formula  symmetry  system  functional  remark  result  observed
Al3PAs2  P3m1  -  PET-MAD-S 1.6 (machine-learned potential)  -  average volume per atom 22.1 Å3/atom  -
Fe3NiP  Pm-3m  -  PBEsol  -  formation energy from the elements 0.51 eV/atom  -
NaCl-type SrSe  -  at p = 2 GPa  HSE06@PBE  -  computed E_gap 3.07 eV  SrSe (Fm-3m) at ambient pressure: band gap = 3.81 eV (single crystal, optical spectra)
Si7C4Ge3  Imm2  -3% biaxial strain in the (001) plane  PBEsol  -  electronic DOS in a window of about ±0.4 eV centered on the Fermi energy 0.161 states/eV per atom; E(ε) − E(0) 18.92 meV/atom; mean in-plane stress σ_∥ (positive = tensile) -7.642 GPa  -
Ru2Cu  I4/mcm  -  PBEsol  -  electronic DOS in a window of about ±0.2 eV centered on the Fermi energy 1.105 states/eV per atom  -
LiLaZn4Ge4  P4mm  -  r²SCAN  -  electronic DOS in a window of about ±0.2 eV centered on the Fermi energy 0.167 states/eV per atom  -
CoMnBr4  -  sheet  PBEsol  -  work function φ 5.66 eV  -
In2 N7 Sc5  R-3m, no. 166  biaxial ε_∥ = +0.75%, (0001) plane  r²SCAN  -  directionally averaged hole effective mass (harmonic mean) 0.420 m_e  -
Cl6 Li1 Lu1 Rb2  R-3m, no. 166  same cell size and shape as Cs2LiLuCl6  r²SCAN  -  mean nearest-neighbour distance 2.765 Å; ⟨d_NN⟩ (Rb site, 12-fold coordination) 3.719 Å  -
Co1 F3 K1  P4/mmm, no. 123  at p = 3 GPa  LDA  -  net magnetic moment μ 0.00 Bohr magnetons per atom  -
rock-salt ZrN  Fm-3m  -  r²SCAN  without LO-TO splitting  highest Γ-point phonon frequency 488 cm^-1  -
Cd2ZnSeTe2  P3m1  +0.75% biaxial strain in the (0001) plane  PBE  -  average volume per atom 32.5 Å3/atom  -
Ge3 Si1  R-3m, no. 166  biaxial ε_∥ = +3%, (0001) plane  SevenNet-0 (machine-learned potential)  -  average volume per atom 23.4 Å3/atom  -
Se1 Te1 Zr1  P3m1, no. 156  -  LDA (VWN)  -  electronic DOS in a window of about ±0.2 eV centered on the Fermi energy 0.243 states/eV per atom; Fermi-surface average of v_F 3.981 10⁵ m/s  -
Co1 Ni3  P4/mmm, no. 123  -  PBEsol  -  electronic DOS in a window of about ±0.2 eV centered on the Fermi energy 1.550 states/eV per atom; Fermi-surface average of v_F 1.858 10⁵ m/s; DOS spin polarization near E_F -78.34 %; largest single-site spin moment (m_max) 1.760 Bohr magnetons  Co1 Ni3 (alloy, Fm-3m): ordered moment = 1.9 μB (for Co, neutron diffuse scattering)
Al3 Sn1  Pm-3n, no. 223  -  MACE-MPA-0 (machine-learned potential)  doubtful: the cell is unstable against strain in DFT  C11 82.25 GPa; C12 34.64 GPa; C44 -35.03 GPa  -
A15 Nb3Ga  Pm-3n  -  PET-MAD-S 1.6 (machine-learned potential)  -  formation energy from the elements -0.25 eV/atom  -
Cd5 Te6 Zn1  P31m, no. 157  biaxial ε_∥ = -1%, (0001) plane  WC  -  computed E_g (direct) 0.890 eV  -
K1 S2 V1  R3m, no. 160  -  PBEsol  -  net magnetic moment μ 0.50 Bohr magnetons per atom  -
C5 Si4 Sn1  P3m1, no. 156  biaxial ε_∥ = +1.5%, (11-20) plane  PBE+D3(BJ)  -  computed E_gap 0.51 eV  -
Ge1 N2 Sn1  R-3m, no. 166  -  PBE  -  C44 -31.73 GPa  -
Au1 Co1 Sn2  P3m1, no. 156  -  optB88-vdW  -  electronic DOS in a window of about ±0.4 eV centered on the Fermi energy 0.673 states/eV per atom  -
tetragonal BaTiO3  P4mm, no. 99  -  PBE  -  average volume per atom 13.5 Å3/atom  volume = 12.86 Å³/atom (diffraction)
beta-Si3N4  P6_3/m, no. 176  uniaxially strained by -1% along [1-100]  CHGNet 0.3.0 (machine-learned potential)  without LO-TO splitting  highest Γ-point phonon frequency 945 cm^-1  unstrained Si3N4 (P63/m): highest zone-centre phonon = 1047 cm⁻¹ (Raman)